Calculations on ZrSiO4 (C2) with DFT-PBE yield a volume of 23.7 Å^3/atom. Experiment gives ZrSiO4 (I41/amd) a volume of 10.99 Å³/atom (diffraction).
With DFT-PBE, we obtain for the (11-20) facet of NiAgIn₃ (P3m1, no. 156) (thickness t = 7.0 Å) a work function of 4.18 eV.
With DFT-PBE, we obtain for the (010) facet of ordered Ga₀.₇₅Al₀.₂₅N (Cm, no. 8) (thickness t = 6.4 Å) a surface energy per unit area of 1.75 J m-2.
Calculations on Sc2PdPtSb2 (P-4m2) with MACE-MPA-0 (machine-learned potential) yield an elastic Debye temperature θD of 275.7 K.
With DFT-PBE, we obtain for the (11-20) facet of ordered Al₀.₅Ga₀.₅N (P3m1, no. 156) (thickness t = 7.9 Å) a calculated Eg (direct) of 2.038 eV.
Calculations on the (001) surface of MgTa2O6 (P42/mnm) (13.8 Å film) with PBE0@PBE yield a calculated Eg (direct) of 5.402 eV. Measurements on MgTa2O6 (P42/mnm) find an optical gap of 4.28 eV (at an unstated temperature, from the absorption edge in transmission, on a single crystal).
With r2SCAN+D3(BJ)+SOC, we obtain for an In substitutional on Re (In_{Re}) in HgReO₃ (Pm-3m, no. 221) (on 1 of 8 sublattice sites) a density of states within about 0.4 eV of the Fermi energy of 0.501 states/eV per atom.
Calculations on Mn₈Ru₄SiGe₃ (P-43m, no. 215) with SevenNet-l3i5 (machine-learned potential) yield a S-wave velocity of the polycrystalline material of 2.055 km/s and an elastic Debye temperature θD of 297.5 K.
Calculations on Te substituting for Cl in rock-salt KCl (Fm-3m) (1 in 16) with DFT-PBEsol yield a calculated maximum gap around the Fermi energy of 3.476 eV and a calculated energy gap between occupied and unoccupied states of 0.000 eV. As measured, undoped KCl (NaCl structure, Fm-3m) has a band gap of 8.5 eV (approximate value).
Calculations on a Pb substitutional on Zr (Pb_{Zr}) in HfZrCN (R3m, no. 160) (doped with 12.5% lead) with DFT-PBEsol yield a lattice parameter a of 3.262 Å, a lattice parameter c of 16.02 Å, an avg. dopant–NN distance (6 neighbors) of 2.457 Å and a change in average atomic volume of 2.205 %.
With PET-OMat-S (machine-learned potential), we obtain for neutral In on the Al site (In_{Al}) in ordered In₀.₅Al₀.₅P (P-4m2, no. 115) (32-atom supercell, elemental reference states) a formation energy of 0.77 eV.
Calculations on Co₂Pd₂Ag₅Sn₃ (P3m1, no. 156) with DFT-PBEsol (remark: doubtful: the cell and its end members may not have kept one structure) yield a ΔH_mix relative to Co₄Ag₅Sn₃ (P3m1) and Pd₄Ag₅Sn₃ (P3m1) of 8.945 meV/atom.
With DFT-PBEsol, we obtain for a Sb substitutional on As (Sb_{As}) in MoGaAs (Fmm2, no. 42) (11.1% Sb doping, +0.8% biaxial strain in the (110) plane) a density of states within about 0.4 eV of the Fermi energy of 0.277 states/eV per atom.
Calculations on the (100) facet of NiFe (Pmmn, no. 59) (thickness t = 5.0 Å) with DFT-r2SCAN (remark: doubtful: it includes the strain energy of another functional's geometry) yield a surface energy per unit area of 2.43 J m-2.
Calculations on the (100) facet of rutile HfO₂ (P4₂/mnm, no. 136) (thickness t = 4.9 Å) with HSE06@PBE yield an ionisation energy of 8.93 eV.
Calculations on the (110) surface of Heusler MnNi2Sb (Fm-3m) (8.4 Å film) with r2SCAN+rVV10 yield a work function of 4.44 eV.
With DFT-PBE, we obtain for Ge₂TiSnO₆ (R3m, no. 160) a lattice parameter a of 5.656 Å and a lattice parameter c of 14.47 Å.
With DFT-PBEsol, we obtain for the (11-20) facet of wurtzite MgSe (P6₃mc, no. 186) (thickness t = 10.5 Å) a mean nearest-neighbor separation of 2.527 Å, a geometric slab thickness excluding atomic radii of 8.732 Å and a shortest nearest-neighbor distance of 2.488 Å.
With DFT-PBEsol, we obtain for the (100) surface of LaNi2Ge2 (I4/mmm) (6.2 Å film) a surface energy per unit area of 1.50 J m-2.
Calculations on the (10-10) facet of CuAl₃ (P-3m1, no. 164) (thickness t = 7.2 Å) with DFT-PBEsol yield a surface energy per unit area of 0.77 J m-2.
With DFT-PBE, we obtain for the (111) facet of K2PtCl6-type Rb₂TiCl₆ (thickness t = 11.8 Å) a calculated Eg (direct) of 2.261 eV.
Calculations on Li₄Ta₃NbO₁₂ (R3, no. 146) with MACE-MPA-0 (machine-learned potential) yield a compression modulus of 112 GPa.
With DFT-PBEsol, we obtain for the (010) facet of monoclinic NaOH (P2₁/m, no. 11) (thickness t = 8.4 Å) a geometric slab thickness excluding atomic radii of 7.895 Å and a shortest nearest-neighbor distance of 0.980 Å.
Calculations on a neutral I vacancy (site 2 of 4) in Pb2SnBr2I4 (P3m1) (36-atom cell, from the pure elements) with DFT (LDA) yield a formation energy of 2.81 eV.
With GFN1-xTB (tight binding), we obtain for zinc-blende Si₀.₅Ge₀.₅ (F-43m, no. 216) a Γ-point frequency of the computational cell's topmost phonon branch of 332.3 cm^-1 and a mixing enthalpy (reference states: Ge and Si, both in space group Fd-3m) of -50.40 meV/atom.
With DFT-HSE06, we obtain for the (110) facet of B1 CaTe (thickness t = 8.9 Å) a calculated Eg (direct) of 2.627 eV.
Calculations on a neutral Ge vacancy (V_{Ge}) (site 1 of 2) in a sheet of GeAsSe (cell size N_atoms = 24) with r2SCAN+D3(BJ) yield an EA of 4.34 eV.
Calculations on As2Sb2S3Te3 (C2/m) with DFT-r2SCAN (remark: doubtful: it includes the strain energy of another functional's geometry) yield a formation enthalpy of -0.07 eV/atom.
Calculations on a neutral Ga vacancy (site 4 of 5) in Ga5AlN6 (Cm) (36-atom cell, from the pure elements) with DFT-PBE yield a formation energy of 6.97 eV.
Calculations on SrGa₄ (I4/mmm, no. 139) with rev-vdW-DF2 yield a density of states within about 0.4 eV of the Fermi energy of 0.261 states/eV per atom.
Calculations on the (010) facet of Ge₂Sb₂Te₅ (Cm, no. 8) (thickness t = 9.0 Å) with SevenNet-0 (machine-learned potential) yield a surface energy per unit area of 0.09 J m-2.
Calculations on fcc Ni with RPBE yield a density of states within about 0.4 eV of the Fermi energy of 1.563 states/eV per atom, an electron spin polarization in an energy window around EF of -72.96 % and a largest atomic spin magnetic moment of 0.704 μB. In the lab, it shows an ordered moment of 0.6 μB (fcc, for Ni, 0 K, neutron diffraction).